Experimentally, unstrained BaZrO3 (cubic perovskite, Pm-3m) has a highest zone-centre phonon of 516 cm⁻¹ (single crystal, infrared reflectivity with Kramers-Kronig analysis).
Q: What does DFT-PBEsol give for BaZrO3 [C2221] (on the lattice of BaTiO3) (remark: without LO-TO splitting)?
A: The highest-frequency Γ mode without LO–TO splitting is 962 cm-1.

Task: estimate the DFT-PBEsol result for NiMnCr4Se8 [F-43m] (remark: doubtful).
Answer: lowest optical phonon frequency at Γ (imaginary shown as negative) 81.80 cm-1

Q: What does r2SCAN0 give for Cd2Zn2OTe3 [C2, no. 5]?
A: The calculated band-gap energy is 1.71 eV.

Q: What does PBEsol+DMFT give for Ti4C3 [I4/mmm]?
A: The largest persistent d-electron local moment in the paramagnet is 0.078 μB, the max. instantaneous d moment is 1.543 μB and the quasiparticle mass enhancement factor m*/mb is 1.115.

Task: estimate the DFT-r2SCAN result for PtRhWV [Pmmm, no. 47] (sheared by +3% between the [100] and [001] axes).
Answer: density of states N(E) averaged over approximately EF ± 0.2 eV 0.519 states/eV per atom, ⟨vF⟩ 5.957 10⁵ m/s, E_strained − E_unstrained 7.316 meV atom⁻¹ and shear stress 5.477 GPa

Task: estimate the DFT-PBEsol result for LaKSSe [R3m, no. 160].
Answer: elastic stiffness constant C13 21.97 GPa, elastic stiffness constant C33 51.97 GPa, elastic stiffness constant C44 21.25 GPa, Poisson's ratio νH in the Hill approximation 0.252, longitudinal wave speed cL in a polycrystal 4.068 km s⁻¹ and transverse sound velocity vt of the polycrystalline aggregate 2.341 km s⁻¹

Task: estimate the r2SCAN+SOC result for Al2B5N6P [R3m, no. 160].
Answer: density of states N(E) averaged over approximately EF ± 0.4 eV 0.030 states/eV per atom

Task: estimate the PET-OMat-S (machine-learned potential) result for Li2CuAs [F-43m].
Answer: formation energy from the elements -0.49 eV atom⁻¹

Task: estimate the DFT-PBEsol result for BaSrAsCl [R3m, no. 160].
Answer: bulk modulus 30 GPa

Task: estimate the PET-OMAD-S (machine-learned potential) result for In2AsSb [P3m1].
Answer: Hill-averaged shear modulus GH 19.94 GPa, Young's modulus E in the Hill approximation 52.14 GPa, elastic stiffness constant C11 71.30 GPa, elastic stiffness constant C12 34.51 GPa, elastic stiffness constant C13 26.82 GPa and elastic stiffness constant C33 87.65 GPa

Task: estimate the DFT-r2SCAN result for Zr6GaZn [P-6m2].
Answer: mass per unit volume 6.870 g/cm³, mean NN distance 2.990 Å, unit cell dimension a 6.149 Å, lattice parameter c 5.038 Å and average distance from the Zn site to its 12 nearest neighbors 3.063 Å

Q: What does r2SCAN+rVV10 give for C2F6O3 [P-1, no. 2]?
A: The calculated direct gap Eg,dir is 5.517 eV.